First-principles data

Crystal; Space group; System; Functional; Bulk elastic modulus [GPa]; observed
NaGeH3; #160; -; DFT-r2SCAN; 14; -
scheelite KReO4; -; -; DFT-PBE; 18; bulk modulus 18 GPa
Li3YP2; P-3m1; -; DFT-r2SCAN; 65; -
orthorhombic perovskite SrZrO3; #62; -; DFT-r2SCAN; 160; bulk modulus 157 GPa (powder, quoted from McKnight et al. and Knight and Bull)
YCd2; P4/mmm; -; DFT-r2SCAN; 58; -
SrBi2O4; I4/mmm; -; r²SCAN+rVV10; 51; -
RbBiIn2O6; #176; -; DFT-r2SCAN; 49; -
K2AuAs; #164; -; r²SCAN+rVV10; 24; -
MnSn(BO3)2; #148; -; DFT-r2SCAN; 155; -
L12 GdAl3; -; -; DFT-r2SCAN; 80; -
HfCu2Si2; #139; NSP calculation; DFT-r2SCAN; 160; -
TiCrP; #189; -; DFT-r2SCAN; 208; -